r2SCAN+rVV10 predicts that rhombohedral BRbS2 (No. 167) has a density of 2.51 g/cm³, an energy above competing phases of -39 meV/atom and a cohesive energy of 4.34 eV/atom.
PBEsol predicts that orthorhombic Mn3Pd5 (No. 65) has a formation energy of -0.2 eV/atom.
r²SCAN gives the hexagonal CdInMg6(30-31) surface (No. 187) a surface energy of 0.7 J/m2.
derived from HSE06, and from the study of doping limits (r2SCAN, against HSE06's band edges) predicts that stannite Cu2SiTe4Zn has a span between the two doping limits of 0.47 eV.
the study of a defect (r2SCAN, against HSE06's band edges) gives the nitrogen interstitial (N_i) in thoreaulite (O6SnTa2) a defect's formation energy in mid-gap, under the growth that favours it of 4.48 eV and an interstitial's formation energy in mid-gap, from its element of 3.45 eV.
r²SCAN gives monoclinic Gd8Nb7O32P (No. 5) a density of 6.72 g/cm³, an energy above competing phases of 17 meV/atom and a cohesive energy of 6.95 eV/atom.
r²SCAN gives tetragonal K2O4U (No. 139) a computed least direct gap of 2.30 eV.
r2SCAN+rVV10 predicts that cubic Ba4LiO12Sb3 (No. 229) has a density of 6.67 g/cm³, an energy above competing phases of -62 meV/atom and a cohesive energy of 5.09 eV/atom.
r2SCAN+rVV10 predicts that 1T-ZrS2 (P-3m1) has a barrier to sliding of 2.34 meV/Å² and a barrier to sliding, at the harder gap if there are two of 2.34 meV/Å².
r2SCAN, against HSE06's band edges gives Hf on V's site in zircon-type ScVO4 (I41/amd) a defect's donor level, below the conduction-band bottom of 2.82 eV, a defect's acceptor level, above the valence-band top of 1.34 eV, a defect's deepest level, from the nearer band edge of 1.34 eV, a peak of the defect's emission of 2.46 eV and a defect's classical barrier to capture of 1.88 eV.
r²SCAN gives the rhombohedral AgSc4Zn3(01-12) surface (No. 166) a surface energy of 1.5 J/m2.
r²SCAN gives orthorhombic Pd5V3 (No. 55) a volume of 15 Å³/atom.
DD-r2SCANH with spin-orbit coupling gives tetragonal ordered CdTe0.2S0.8 (No. 82) an excess of the least direct gap over the band gap by DD-r2SCANH of 0.00 eV.
a hybrid's calculation of manganese's light (HSE06 ΔSCF on r2SCAN+U's structure, scaled to measurement) predicts that rhombohedral F6SnZn (No. 148) has an energy of Mn²⁺'s emission of 2.254 eV.
r²SCAN predicts that orthorhombic AsLa3O6 (No. 36) has a flatness of the equilibrium shape of 1.03.
r²SCAN predicts that a neutral vacancy on the aluminum sublattice (VAl) in monoclinic Al4Gd3O12Sm (No. 6) (in the aluminum-rich limit) has a formation energy of 13.0 eV.
the study of a defect (r2SCAN, against HSE06's band edges) predicts that the nickel interstitial (Ni_i) in hexagonal CdSe has a defect's formation energy in mid-gap, under the growth that favours it of 1.19 eV and an interstitial's formation energy in mid-gap, from its element of 1.19 eV.
r²SCAN gives monoclinic CoFeSi2 (No. 4) an elongation of the equilibrium shape of 1.014, a flatness of the equilibrium shape of 1.02, a mean surface energy of the equilibrium shape of 2.23 J/m², a formation energy of a 5 nm particle of -0.209 eV per atom and a sphericity of the equilibrium shape of 0.95.
r2SCAN+rVV10, averaged at 300 K gives BiNbO4 (Pnna) a mean hole mass of 3.56 mₑ.
r²SCAN predicts that tetragonal BeCl4Cu2 (No. 121) has a volume of 20 Å³/atom.
RPBE predicts that the hexagonal IrLi2Si3(10-10) surface (No. 194) (remark: on (10−10), next to Li and Si) has a barrier to splitting gaseous N2 in RPBE of 2.37 eV.
r²SCAN gives the (010) surface of Y2GaSbO7 (Imma) a surface energy of 1.3 J/m2.
r²SCAN gives trigonal Al5Co6Fe (No. 164) (remark: the magnetic order is undecided) a largest atomic moment of 2.99 μB, a magnetisation of 0.00 T, a size of the spin polarisation at Fermi level of 0.00 % and a lead of parallel spins over the best other order of -2 meV per magnetic atom.
r²SCAN predicts that orthorhombic B2FeMn (No. 26) has a formation energy of -0.4 eV/atom.